1. W2Pt3Pd(110) in Pmm2, film 9.0 angstroms in thickness: vdW-DF2 computed energy band gap 0.0 eV
2. CdBiSb(11-20) in P3m1, film 8.5 angstroms in thickness: DFT (LDA) density of states N(E) averaged over approximately E_F ± 0.2 eV 0.251 states/eV per atom
3. GaAsO4 in C2221, (110) surface, 15.0 Å film: LAK electron affinity χ 4.9 eV
4. Cs2Rb2HgBi2 in R-3m: DFT-PBEsol average volume per atom 53 Å³/atom
5. Sr2Au2Ge3 in P21/m, substitutional As on the Ge site (9-fold site), site fraction 1/12: DFT-PBEsol density of states N(E) averaged over approximately E_F ± 0.4 eV 0.296 states/eV per atom
6. CdSn2S3 in Imm2, free-standing 2D crystal, 2 ML: N12-SX computed energy band gap 1.2 eV
7. rhombohedral CrCl3, free-standing 2D crystal, thickness 1 layer: DFT (LDA) electron affinity χ 5.1 eV
8. CaMg3Zn in P21/m, (010) surface, 8.5 Å film: DFT (LDA) (remark: doubtful: it includes the strain energy of another functional's geometry) surface energy σ 0.8 J/m²
9. MgCo2Sn in P4/mmm: vdW-DF3-opt1 density of states N(E) averaged over approximately E_F ± 0.4 eV 0.664 states/eV per atom
10. Li4GeO4 in Cmcm: DFT-PBEsol formation energy per atom -2.1 eV atom⁻¹
11. MoWRu5Cu in Amm2: DFT-r2SCAN lattice parameter along the a axis 4.316 Å, cell length b 5.464 Å, c-axis length 9.350 Å, calculated density 12.78 g/cm³, mean nearest-neighbour distance 2.652 Å, average distance from W to its 12 nearest neighbors 2.702 Å
12. Zn3In2Se6 in R3, substitutional S on the Se site (site 1 of 4), site fraction 1/18: WC (remark: doubtful: it includes the strain energy of another functional's geometry) substitution energy -0.2 eV
13. rock-salt SnSe in Fm-3m, Ru substituting for Sn, 1 in 16: DFT-r2SCAN (remark: doubtful) substitution energy 2.0 eV
14. W2B3(100) in Imm2, film 12.1 angstroms in thickness: MS-PBEl workfunction 4.9 eV
15. Co7Ge3Si in P3m1, Ni substituting for Co (next to 6 Co, 2 Ge and 3 Si), 1 in 21: DFT-r2SCAN (remark: doubtful: the cells may differ in a second way, such as a distortion that only some of them made, so their differences needn't come from the stated change) density of states N(E) averaged over approximately E_F ± 0.4 eV 0.685 states/eV per atom, degree of spin polarisation around E_F -34.73 %
16. HgZnSeTe in Pmn21: Stillinger-Weber (force field) average volume per atom 28 Å³/atom
17. Fe5Co2Ni in I4/mmm: DFT-r2SCAN density of states N(E) averaged over approximately E_F ± 0.4 eV 0.595 states/eV per atom, degree of spin polarisation around E_F -53.80 %, largest atomic spin magnetic moment 2.933 Bohr magnetons
18. NbWS3Se in Pm, sheet, 1 layer: optB88-vdW density of states N(E) averaged over approximately E_F ± 0.2 eV 0.464 states/eV per atom
19. Ga3Al2As4Sb in Cm, neutral Ga vacancy (site 3 of 3), 30-atom cell, from the pure elements: PET-OMat-S+D3(BJ) (machine-learned potential) E_form 2.3 eV
20. YbAgBi in P63mc, (10-10) surface, 8.3 Å film: DFT-HSE06 (remark: doubtful: it includes the strain energy of another functional's geometry) surface energy σ 0.8 J/m²
21. TiRhCoSn in F-43m: DFT-r2SCAN (remark: not the ground state) elastic tensor component C12 152.2 GPa, elastic tensor component C44 102.7 GPa, largest atomic spin magnetic moment 1.650 Bohr magnetons, Poisson's ratio (Hill) 0.324
22. Sr4PoS3 in Pm-3m: DFT-PBEsol longitudinal acoustic velocity (polycrystalline average) 4.271 km/s, polycrystalline transverse sound velocity 2.513 km/s, elastic Debye temperature θ_D 267.2 K
23. La4SnPbO10 in P2/m: DFT-PBEsol reciprocal of the direction-averaged inverse hole effective mass 1.798 m_e, G_VRH 64.15 GPa, VRH Young's modulus 168.7 GPa, highest phonon frequency at q = 0 for the cell used in the calculation 556.5 cm⁻¹, enthalpy of mixing ΔH_mix from the Pbam end members La2SnO5 and La2PbO5 1.722 meV/atom, Poisson's ratio (Hill) 0.315
24. RuAl2 in Fddd, Te substituting for Al, 1 in 32: DFT-PBEsol (remark: doubtful: the moment doesn't fit the electron count, so bands are partly filled on this k-mesh) computed widest band gap in the vicinity of the Fermi level 0.288 eV, computed HOMO-LUMO energy gap ΔE_HL 0.000 eV [lab value: undoped RuAl2 (Fddd): band gap 0.3 eV (polycrystal, 95% dense, Arrhenius fit of resistivity above 500 K)]
25. Hf5Nb3CN7 in Pm, neutral C interstitial, 32-atom cell, from the pure elements: DFT-HSE06 (remark: doubtful: it includes the strain energy of another functional's geometry) E_form 4.7 eV
26. ScPtGa in P-6m2: DFT-r2SCAN lattice parameter along the a axis 4.351 Å, c-axis length 3.163 Å
27. FePtPd2Ni4 in Pmmm, substitutional Au on the Ni site (next to 4 Ni, 4 Pd and 4 Pt), site fraction 1/16: DFT (LDA) density of states N(E) averaged over approximately E_F ± 0.4 eV 1.209 states/eV per atom, degree of spin polarisation around E_F -40.15 %, total spin moment per cell 24.49 Bohr magnetons, largest atomic spin magnetic moment 2.988 Bohr magnetons
28. Pt2Sn(100) in I4/mmm, film 9.8 angstroms in thickness: DFT-r2SCAN mean nearest-neighbour distance 2.641 Å, distance between the top and bottom atomic planes of the slab 8.544 Å, shortest nearest-neighbor distance 2.570 Å
29. Mn2Rh3Sb(10-10) in P-3m1, film 3.8 angstroms in thickness: DFT-PBEsol surface energy σ 2.0 J/m²
30. ilmenite-type ZnGeO3: B3LYP computed widest band gap in the vicinity of the Fermi level 4.414 eV, computed HOMO-LUMO energy gap ΔE_HL 4.414 eV
31. Y3Pt2AuZn3 in P-62m: DFT-r2SCAN density of states N(E) averaged over approximately E_F ± 0.2 eV 0.646 states/eV per atom
32. La2GaAl7 in P-4m2: DFT-PBEsol bulk modulus 74 GPa